Computed values

We ran PBE+D3 on rock-salt sodium iodide and found that its static dielectric constant is 6.8. Experimentally, NaI (Fm-3m) has a static permittivity of 7.28 (298 K).
When orthorhombic CaZn2 (Imma) is calculated with PBE, the B0 is 44 GPa.
We ran RPBE on monoclinic KEuPSe4 (P21/m) and found that its Eu spin magnetic moment ms is 6.83 μB.
We ran optB88-vdW on orthorhombic bismuth zinc oxyborate (Bi2ZnB2O7) (Pba2) and found that its B0 is 102 GPa.
We ran HSE06+D3 on cubic lithium zinc nitride (LiZnN) (F-43m) and found that its formation energy is -0.43 eV atom⁻¹. Measurements on it find a formation enthalpy of -137 kJ/mol (powder, high-temperature oxide melt drop solution calorimetry).
We ran HSEsol on orthorhombic Eu3In2P4 (Pnnm) and found that its mean atomic volume is 25.1 Å3/atom. In experiments on it, the volume is 25.59 Å³/atom (90 K, diffraction).
We ran r²SCANh on ferroelectric LiTaO3 (R3c) and found that its characteristic Debye temperature Θ is 537 K. Experimentally, LiTaO3 (R3c) has a Debye temperature of 452 K (single crystal, diffraction).
We ran HSE06+D3 on NiWO4 (P2/c) (remark: D3 may have made this false) and found that its mean atomic volume is 10.5 Å3/atom. When it is measured, the volume is 10.65 Å³/atom (diffraction).
When TbIG (terbium iron garnet) is calculated with revPBE+D3, the length of lattice vector a is 12.402 angstrom. In the lab, Tb3Fe5O12 (Ia-3d) shows a = 12.45 Å (garnet).
When tolbachite (copper(II) chloride) is calculated with r2SCAN, the formation energy is -0.76 eV atom⁻¹. In the lab, CuCl2 (C2/m) shows a formation enthalpy of -220.1 kJ/mol (298 K).
We ran PET-OMat (a learned potential that was trained on PBE), at its own relaxed structure and not DFT's on wurtzite cadmium selenide (P63mc) and found that its formation energy is -0.62 eV atom⁻¹. In the lab, it shows a formation enthalpy of -139 kJ/mol (α, 298.15 K, from vapour pressure at 813-1013 K, Knudsen effusion).
When A15 Nb3Al (Pm-3n) is calculated with BEEF-vdW, the length of lattice vector a is 5.201 angstrom. As measured, it has a = 5.183 Å.
When NbN (Fm-3m) is calculated with vdW-DF2, the formation energy is -0.87 eV atom⁻¹. In the lab, NbN (phase not stated) shows a formation enthalpy of -237.7 kJ/mol (298 K).
We ran BLYP on cubic neodymium zirconate (Nd2Zr2O7) (Fd-3m) and found that its top Γ-point phonon frequency ν_max with the long-range dipole-dipole (LO-TO) correction is 713 cm-1.
We ran rVV10 on BiCuOSe (P4/nmm) and found that its length of lattice vector a is 3.982 angstrom and its lattice parameter c is 9.209 angstrom. In the lab, BiCuOSe (P4/nmm) shows a = 3.927, c = 8.929 Å (ZrCuSiAs type).
When 2H-tungsten diselenide (P63/mmc) (using the r2SCAN-rVV10 relaxed structure) is calculated with HLE17, the calculated smallest valence-to-conduction band separation at the same k-point is 1.42 eV. Measurements on it find a smallest direct gap of 1.62 eV (spectroscopic ellipsometry).
We ran vdW-DF2 on argyrodite-type Ag8SiS6 (Pna21) (remark: it relaxed far from the starting structure) and found that its length of lattice vector a is 15.795 angstrom, its unit cell dimension b is 7.885 angstrom and its lattice parameter c is 11.102 angstrom. Measurements on it find a = 15.024, b = 7.428, c = 10.533 Å (diffraction, on the paper's own axes).
We ran r2SCAN on columbite calcium metaniobate and found that its calculated band gap is 4.20 eV.
We ran LDA on tetragonal HfAg (P4/nmm) and found that its formation energy is -0.16 eV atom⁻¹.
We ran vdW-DF2 on triclinic Tl4Nb2S11 (P-1) and found that its mean atomic volume is 29.4 Å3/atom. As measured, it has a volume of 25.44 Å³/atom (diffraction).
We ran PBE on Cu2MnAl Heusler alloy (Fm-3m) and found that its magnetization M is 0.88 μ_B/atom. As measured, Cu2MnAl (Fm-3m) has a saturation moment per atom of 1 μB (Heusler).
When BaMn2P2 (I4/mmm) is calculated with PBE0 (remark: in its own antiferromagnetic order), the magnetization M is 0.00 μ_B/atom.
When tetragonal lutetium nickel borocarbide (LuNi2B2C) (I4/mmm) is calculated with MS2, the elastic stiffness coefficient c33 is 362 GPa, the elastic stiffness coefficient c44 is 64.4 GPa and the elastic stiffness coefficient c66 is 158 GPa. Measurements on it find a C33 of 306.8 GPa (77 K, ultrasonic phase method), a C44 of 59.7 GPa (77 K, ultrasonic phase method) and a C66 of 157.1 GPa (77 K, ultrasonic phase method).
When CsInTe2 (C2/c) (on the r2SCAN+rVV10 structure) is calculated with CAM-B3LYP, the calculated band gap is 4.75 eV. Experiment gives CsInTe2 (I4/mcm) a band gap of 2.16 eV.
When PbBrF (P4/nmm) is calculated with optB86b-vdW, the length of lattice vector a is 4.187 angstrom and the lattice parameter c is 7.597 angstrom. When it is measured, a = 4.18, c = 7.59 Å (PbFCl type).
We ran r²SCAN+D4 on tetragonal SrAuSi3 (I4mm) and found that its formation energy is -0.38 eV atom⁻¹.
When cubic boron arsenide is calculated with PBE, the mean atomic volume is 13.9 Å3/atom. In experiments on it, the volume is 13.63 Å³/atom (diffraction).
We ran r²SCAN+D3 on rutile-type ruthenium dioxide (remark: without LO-TO splitting) and found that its highest optical phonon frequency at Γ is 717 cm-1. In the lab, it shows a highest zone-centre phonon of 716 cm⁻¹ (rutile, single crystal, B2g, highest of Raman-active modes only, Raman scattering).
We ran r²SCAN+rVV10 on TiFe (Pm-3m) and found that its magnetization M is 0.00 μ_B/atom.
When rhombohedral antimony triiodide (R-3) is calculated with r²SCAN+D4, the length of lattice vector a is 7.476 angstrom and the lattice parameter c is 20.947 angstrom. In experiments on SbI3 (R-3), a = 7.48 Å (BiI3 type).
We ran r²SCAN+D3 on Heusler Co2FeSi and found that its mean atomic volume is 10.8 Å3/atom.
When alpha-scandium is calculated with AM05, the magnetization M is 0.00 μ_B/atom.